At the DFT-PBEsol level, tetragonal SrNbO₃(100) (5.7 Å slab) shows a computed energy band gap of 0.00 eV.
At the MGGAC level, Zr₃Ti₃GeSi₂ [P6̄2m, No. 189] shows a computed energy band gap of 0.00 eV.
According to DFT (LDA), a film, in (101̄0) orientation, of CaPtAl (approximately 12 Å thick, indexed in the unit cell of the ordered structure) has a computed energy band gap of 0.00 eV.
According to DFT (LDA), SrCaW₂O₈ [P2, No. 3] has a computed energy band gap of 3.09 eV.
At the HSEsol level, Sc₃Zn₇Ga₂(100) [C2/m, No. 12] (12.7 Å slab) shows a computed energy band gap of 0.00 eV.
At the HISS level, SrNiAl₂(110) [Cmcm, No. 63] (7.7 Å slab) shows a computed energy band gap of 0.00 eV.
At the rMS-RPBEl level, ZrNbW₂N₄(112̄0) [P6̄m2, No. 187] (7.3 Å slab) shows a computed energy band gap of 0.00 eV.
In experiments on bulk TmVO4 (I41/amd), the band gap is 3.7 eV (optical measurement). According to DFT-HSE06, TmVO₄(110) [I4₁/amd, No. 141] (5.0 Å slab) has a computed energy band gap of 4.70 eV.